Simulation summary

- monoclinic Be1 Cd3 Se1 Te3 (Cm): PBEsol (remark: doubtful) mean electronic relative permittivity 8.283, long-wavelength refractive index (mean over directions) 2.878
- monoclinic Ge6 S2 Se1 Te3 (C2/m): HSE06 calculated band gap 0.5 eV
- hexagonal barium nickel oxide (BaNiO3) (P63mc), +2.4% uniaxial strain parallel to [1-100]: MACE-MPA-0 (machine-learned potential) volume 14 Å³/atom; vs measured: unstrained BaNiO3 (P63mc): volume = 13.20 Å³/atom (diffraction)
- rhombohedral ordered Sr0.5Ca0.5O (R-3m): PBEsol hole mass (harmonic mean over directions) 0.809 m_e, shear modulus (Hill average) 66.96 GPa, Young's modulus (Hill average) 165.1 GPa, elastic constant C11 187.4 GPa, elastic constant C12 58.96 GPa
- rhombohedral ordered CdS0.2Te0.8 (R3m), +0.8% uniaxial strain parallel to [1-100]: Stillinger-Weber (force field) lowest optical phonon at the zone centre (negative if imaginary) 31.75 cm⁻¹
- hexagonal Ca1 Cd1 O1 Te1 (P63mc): PBEsol elastic Debye temperature 242.2 K
- rhombohedral Hf3 Se1 Te5 (R3): r²SCAN+rVV10 elastic constant C33 33.57 GPa, elastic constant C44 12.28 GPa, Poisson's ratio (Hill average) 0.201
- tetragonal rubidium magnesium arsenide (RbMgAs) (P4/nmm), lattice fixed to that of RbMgP: HSE06 calculated smallest direct gap 2.202 eV
- cubic lithium zirconium rhodium silicide (LiZrRhSi) (F-43m): BEEF-vdW volume 15 Å³/atom
- RuNi2Cu (P-6m2): r²SCAN+rVV10 volume 12 Å³/atom
- rhombohedral I1 Na1 Pb1 Se1 (R3m): PET-MAD-S 1.6 (machine-learned potential) shear modulus (Hill average) 14.13 GPa, Young's modulus (Hill average) 35.84 GPa, elastic constant C11 46.13 GPa, elastic constant C12 16.06 GPa, elastic constant C13 17.32 GPa, elastic constant C33 39.21 GPa
- NaVOBr3Cl (P1): r²SCAN+rVV10 (remark: without LO-TO splitting) highest zone-center phonon frequency 904 cm-1
- rhombohedral Ga2 Na2 S3 Se1 (R3m): r²SCAN+D3(BJ) density of states within about 0.2 eV of the Fermi level 0.682 states/eV per atom
- HfTiGa2 (P4/mmm): optB88-vdW formation energy -0.4 eV/atom
- cubic Ca2Sn (Fm-3m): r2SCAN formation energy -0.8 eV/atom
- orthorhombic Rh-Pt-Zn-Cd compound RhPtZnCd (Pmmm): PBEsol calculated band gap 0.0 eV